First-principles data

1. monoclinic AgBr₂Cl₂Cu (space group #5): HSE06+D3(BJ) (remark: not the ground state; doubtful: the cell isn't fully relaxed) near-Fermi-level density of states (DOS, window half-width ≈ 0.4 eV) 0.187 states/eV per atom, spin polarization near the Fermi level -29.53 %, maximum local spin moment 0.648 Bohr magnetons, energy relative to the composition-weighted average of AgBrCl and CuBrCl in their P2/m forms -15.91 meV atom⁻¹
2. trigonal AgGaTe₂ (space group #156), constrained to the InGaTe₂ lattice: HSE12s calculated band-gap energy 0.0 eV; vs lab value: unstrained AgGaTe2 (I-42d): band gap 1.32 eV
3. MgPdCuGa (space group F-43m): GGA-PBEsol (remark: without LO-TO splitting) highest phonon wavenumber at q = 0 (without LO–TO splitting) 288 cm-1
4. Mg2Bi2O7 (space group C2/m): optB86b-vdW+U CBM effective mass 0.17 m₀
5. tetragonal Ag₂CaSr (space group #123): r²SCAN (remark: doubtful: the k-mesh, or the interpolation on it, may be too coarse) average Fermi velocity 5.309 10⁵ m/s
6. orthorhombic CdCu₂Ru₂Zn₃ (space group #69), (001) in-plane biaxial strain of +2%, no out-of-plane cell relaxation: GGA-PBEsol lowest zone-center optical phonon frequency (negative if imaginary) 57.37 cm-1
7. cubic F₆PbZr (space group #225): GW (G0W0 from r2SCAN) calculated band-gap energy 9.3 eV
8. orthorhombic InPt₃ (space group #65): GGA-PBEsol atomic volume 16 Å³/atom; vs lab value: InPt3 (Pm-3m): volume 15.86 Å³/atom (diffraction)
9. Nb3Sn2S5Se5 (space group P3m1): SOGGA (remark: doubtful: it includes the strain energy of another functional's geometry) enthalpy of formation -0.7 eV per atom
10. tetragonal Pd₇V (space group #139), uniaxially strained by +2% along [110], zero transverse strain: HSE lowest zone-center optical phonon frequency (negative if imaginary) 48.31 cm-1
11. orthorhombic As₄Ti₃ (space group #62): HSE enthalpy of formation -0.8 eV per atom
12. orthorhombic BiNbO₄ (space group #36): r²SCAN a 3.915 Å, lattice parameter b 15.10 Å, cell parameter along the c axis 5.645 Å, density 7.282 g cm⁻³, avg. NN distance rNN 2.014 Å, minimum first-shell coordination distance d_min of Bi 2.261 Å; vs lab value: BiNbO4 (phase not stated): density 7.297 g/cm³ (from XRD lattice parameters)
13. cubic AgMg₂Sb (space group #225): GGA-PBEsol enthalpy of formation -0.2 eV per atom
14. cubic AgAlScZn (space group #216): MACE-MPA-0 (machine-learned potential) (remark: without LO-TO splitting) highest phonon wavenumber at q = 0 (without LO–TO splitting) 226 cm-1
15. monoclinic HNaTe (space group #5): PET-OMAD-S (machine-learned potential) bulk modulus 9 GPa
16. hexagonal N₃Ta₂V (space group #194): GGA-PBEsol elastic stiffness coefficient c33 815.5 GPa, elastic stiffness coefficient c44 284.4 GPa, Poisson's ratio from the Hill-averaged bulk and shear moduli 0.240, polycrystalline longitudinal sound velocity 7.070 km s⁻¹, polycrystalline transverse sound velocity 4.135 km s⁻¹, Debye temperature from elastic constants 635.2 K